PBEsol run on ZnHg3SeTe3 (R3m, rhombohedral) finished: volume = 31.4 Å3/atom
r2SCAN+rVV10 run on Ag3NO3S (R3c, rhombohedral) finished: m_e* = 0.64 m₀
r2SCAN run on TiZn2Ge (P4/mmm, tetragonal) finished: volume = 14.7 Å3/atom
HSE06 run on SrAgPO4 (I-4, tetragonal) finished: calculated band gap = 3.94 eV
OFR2 run on TiWRu2 (Cmcm) (remark: doubtful: it includes the strain energy of another functional's geometry) finished: E_f = -0.28 eV per atom
MACE-MPA-0 (machine-learned potential) run on Na3VS3Se (R3m, rhombohedral) finished: E_f = -0.97 eV per atom
r2SCAN+rVV10 run on PbSnSSe (R3m, rhombohedral), +0.8% uniaxial strain along [1-100] finished: calculated band gap = 0.15 eV
OFR2 run on Ta2TiMo9 (Immm, orthorhombic) finished: density of states within about 0.4 eV of the Fermi energy = 0.584 states/eV per atom
MACE-MPA-0 (machine-learned potential) run on LuBiO4 (P2/c, monoclinic) finished: minimum optical phonon frequency ω_min at the Γ point (imaginary modes negative) = 65.72 cm⁻¹
vdW-DF2 run on Ba2MgInAu4Zn4 (C2/m, monoclinic) finished: density of states within about 0.4 eV of the Fermi energy = 0.426 states/eV per atom
GFN1-xTB (tight binding) run on anatase titanium(IV) oxide, +1.6% uniaxial strain along [001] (remark: without LO-TO splitting) finished: ω_max(Γ) = 540 cm⁻¹; vs measured: unstrained TiO2 (anatase, I41/amd): highest zone-centre phonon 639 cm⁻¹ (powder, Raman)
r2SCAN run on alpha-stannous sulfide (Pnma, orthorhombic), +1% biaxial strain in the (100) plane finished: unit-cell parameter a = 11.26 Å, b lattice parameter = 3.994 Å, cell length c = 4.595 Å, density ρ = 4.847 g/cm³, mean nearest-neighbour (NN) spacing = 2.638 Å, minimum distance from Sn to its nearest neighbors = 2.638 Å; vs measured: SnS (Pnma): a = 11.19, b = 3.98, c = 4.33 Å (295 K, synchrotron powder XRD, on the paper's own axes); unstrained SnS (orthorhombic, Pnma): density 5.22 g/cm³ (298 K)
r2SCAN0 run on InAlSb2 (P3m1, trigonal) finished: calculated band gap = 1.94 eV
PBEsol run on MgCu2SiS3Se (Cm, monoclinic) finished: m_e* = 0.21 m₀
HSE06 run on MgZnSSe (Pmm2, orthorhombic) finished: calculated band gap = 3.16 eV
PET-OMat-S (machine-learned potential) run on Si3As4 (P6_3/m, hexagonal) (remark: without LO-TO splitting) finished: ω_max(Γ) = 389 cm⁻¹
PBEsol run on Pt4GaGe (P4/mmm, tetragonal) finished: volume = 16.2 Å3/atom
MACE-MPA-0 (machine-learned potential) run on CaMg2N2O8 (P-3) finished: E_f = -1.42 eV per atom
HISS run on CaZr2Ni2 (I4/mmm, tetragonal) finished: calculated band gap = 0.00 eV
AM05 run on In2S3 (R-3c), -0.5% biaxial strain in the (10-10) plane finished: calculated band gap = 0.42 eV; vs measured: unstrained In2S3 (I41/amd): band gap 2.1 eV
r2SCAN run on SrCa3SiGeO8 (C2) finished: m_e* = 0.45 m₀
r2SCAN+D3(BJ) run on K2TeO4 (potassium tellurate(VI)) (I4/mmm, tetragonal) finished: harmonic mean of the directional hole effective masses = 2.168 m₀
HSE06 run on Ni2PtAg3Bi6 (R-3, rhombohedral), +1% biaxial strain in the (0001) plane finished: volume = 23.4 Å3/atom
PET-OMat-S (machine-learned potential) run on ScHfCo4 (F-43m, cubic) finished: volume = 13.4 Å3/atom
r2SCAN run on GaAl2N3 (P6_3mc, hexagonal) finished: unit-cell parameter a = 3.132 Å, cell length c = 15.17 Å, density ρ = 4.271 g/cm³, mean nearest-neighbour (NN) spacing = 1.900 Å, minimum distance from Al to its nearest neighbors = 1.893 Å, longest Al bond length in the first coordination shell = 1.900 Å
rev-vdW-DF2 run on LaPdAs (P6_3/mmc, hexagonal) finished: E_f = -1.23 eV per atom
CHGNet 0.3.0 (machine-learned potential) run on Sr4MnCuO6 (C2/m, monoclinic) finished: compression modulus = 91 GPa
PBEsol run on ScNb2Ru3 (P4/mmm, tetragonal) finished: polycrystalline shear modulus in the Voigt-Reuss-Hill approximation = 73.71 GPa, Hill-averaged Young's modulus = 198.4 GPa, single-crystal elastic constant C11 = 302.4 GPa, single-crystal elastic constant C12 = 173.1 GPa, single-crystal elastic constant C13 = 168.0 GPa, single-crystal elastic constant C33 = 306.0 GPa
r2SCAN run on hexagonal MnCoGe (P63/mmc) (remark: without LO-TO splitting) finished: ω_max(Γ) = 300 cm⁻¹
LDA run on ScAgZn2 (Fm-3m, cubic) finished: E_f = -0.34 eV per atom
HSE06 run on V5Mg (Cmmm, orthorhombic) finished: minimum optical phonon frequency ω_min at the Γ point (imaginary modes negative) = 136.2 cm⁻¹
PET-OMat-S (machine-learned potential) run on PtNi2Ge3 (P4/mmm) finished: E_f = -0.07 eV per atom